Compound  Space group  Theory  Remark  Result  experimental value
Ni17Gd2  R-3m, No. 166  r2SCAN meta-GGA  -  mean atomic volume 12 A^3/atom  Ni17Gd2 (P63/mmc): volume = 13.02 Å³/atom (diffraction)
NiK2Br6  P2_1/c, No. 14  r2SCAN+rVV10  -  mass per unit volume 3.78 g/cm^3; formation energy with respect to competing phases 54 meV per atom; atomization energy per atom 2.82 eV per atom  -
Pd5FeH  Cm, No. 8  r2SCAN meta-GGA  -  ΔE_f -0.1 eV per atom  -
MgBeScF7  R3  HSE06 hybrid DFT  -  mean atomic volume 18 A^3/atom  -
FeBaO3  R3m, No. 160  r2SCAN with spin-orbit coupling in second variation  -  K (r2SCAN) 0.10 MJ/m³; E_MAE/magnetic atom (r2SCAN) 0.041 meV; orbital magnetic moment of the most magnetic atom (r2SCAN) 0.016 μB  -
AuMgGd  P-62m, No. 189  r2SCAN+rVV10  -  mean atomic volume 23 A^3/atom  volume = 22.72 Å³/atom (diffraction)
D03 GaFe3  -  DFT (PBE)  -  largest local moment 2.43 μB; magnetic polarization J 1.51 T; spin polarization ratio at the Fermi energy (absolute value) 35 %; E(lowest non-FM order) − E(FM) 63 meV per magnetic atom  ordered moment = 1.7 μB (for Fe)
chromium(II) fluoride  Pbam, No. 55  r2SCAN+U  -  mean atomic volume 14 A^3/atom  CrF2 (P21/c): volume = 12.96 Å³/atom (diffraction)
TlAuBr2  I4/mcm  r2SCAN+rVV10  -  magnetic moment 0.0 μ_B/atom  -
MnCaO4  I4_1/amd, No. 141  r2SCAN meta-GGA  -  mean atomic volume 14 A^3/atom  -
strontium arsenate  R-3m, No. 166  DFT (PBE)  -  calculated E_gap 2.0 eV  -
SmCrO3  Imma  DFT (PBE)  4f moments left out  largest local moment 2.24 μB; magnetic polarization J 0.00 T; E(lowest non-FM order) − E(FM) -77.4 meV per magnetic atom  -